DFT results

Calculations on Al2Te3 [R3] with GW (G₀W₀@PBE) yield a calculated bandgap of 1.5 eV. As measured, Al2Te3 (phase not stated) has a band gap of 2.5 eV.
With HSE06@PBE, we obtain for anti-Ruddlesden-Popper Sr$_4$P$_2$O [I4/mmm, no. 139] a calculated bandgap of 2.0 eV.
Calculations on AlSb [F$\bar{4}$3m, no. 216] (+1.5% uniaxial strain along [001]) with DFT-PBEsol yield a calculated bandgap of 1.1 eV. In the lab, unstrained AlSb (F-43m) shows a band gap of 1.58 eV (indirect).
With r²SCAN+rVV10, we obtain for TiNbRh$_4$Al$_2$ [Pmm2, no. 25] a calculated bandgap of 0.0 eV.
With DFT (LDA), we obtain for TiVSi$_4$ [F222, no. 22] (+2% biaxial strain in the (100) plane, other dimensions held) a calculated bandgap of 0.0 eV.
With PBE0, we obtain for CuBiO$_2$ [P3m1, no. 156] (at 4 GPa) a calculated bandgap of 2.8 eV.
With GLLB-SC, we obtain for SnZr$_3$SSe$_7$ [P3m1, no. 156] a calculated bandgap of 0.8 eV.
With rev-vdW-DF2, we obtain for TaNbAsP [Imm2] (+2.25% shear strain between [001] and [010]) a calculated bandgap of 0.0 eV.
With DFT-PBEsol, we obtain for Ta$_3$WN$_4$ [Imm2, no. 44] (-1% biaxial strain in the (010) plane) a calculated bandgap of 0.0 eV.
With PBE0@PBE, we obtain for BaSe$_2$ [I4/mmm, no. 139] a calculated bandgap of 2.6 eV.
With GW (G₀W₀@PBE), we obtain for MgZnO2 [R-3m] a calculated bandgap of 4.2 eV. As measured, Mg0.5Zn0.5O (alloy) has a band gap of 4.5 eV (film, metastable solid solution).
Calculations on GeSiN$_2$O [Cc, no. 9] (+2% uniaxial strain along [010], other dimensions held) with HSE06@PBE yield a calculated bandgap of 5.3 eV.
Calculations on Pb$_2$HfSnO$_6$ [P4/mmm, no. 123] with mBJ yield a calculated bandgap of 3.4 eV.
Calculations on ScCd2 [Fd-3m] with DFT (LDA) yield a calculated bandgap of 0.0 eV.
With DFT-PBE, we obtain for CsLaNF [R3m] (+1.5% uniaxial strain along [11-20]) a calculated bandgap of 1.4 eV.
Calculations on wurtzite BP with HSE06@PBE yield a calculated bandgap of 1.7 eV. Measurements on BP (F-43m) find a band gap of 2.0 eV (300 K).
With DFT (LDA), we obtain for Mn$_3$PtCo$_2$Sb$_3$ [P3m1, no. 156] a calculated bandgap of 0.0 eV.
Calculations on GeSi2 [P3m1] (-1% uniaxial strain along [0001]) with GW (G₀W₀@PBE) yield a calculated bandgap of 0.9 eV.
With GW (G₀W₀@PBE), we obtain for Al$_3$PAs$_2$ [Imm2, no. 44] (+2% uniaxial strain along [100], other dimensions held) a calculated bandgap of 2.1 eV.
With RPBE+D3, we obtain for MgHgI4 [P-4m2] a calculated bandgap of 1.9 eV.
With DFT (r2SCAN), we obtain for In$_2$ScGaO$_6$ [P$\bar{6}$m2, no. 187] (on the lattice of In2ScAlO6) a calculated bandgap of 2.7 eV.
Calculations on VWN$_2$ [Amm2, no. 38] (-1.5% uniaxial strain along [001]) with DFT-PBEsol yield a calculated bandgap of 0.0 eV.
With DFT-PBEsol, we obtain for BCT-ZnO (-1.5% uniaxial strain along [100]) a calculated bandgap of 0.7 eV. Measurements on unstrained ZnO (P63mc) find a band gap of 3.28 eV (powder, 300 K, photoluminescence).
Calculations on LaNbO$_4$ [P$\bar{4}$m2, no. 115] with PBE0@PBE yield a calculated bandgap of 4.1 eV. When LaNbO4 (monoclinic fergusonite, C2/c) is measured, the band gap is 4.35 eV (powder, UV-vis diffuse reflectance).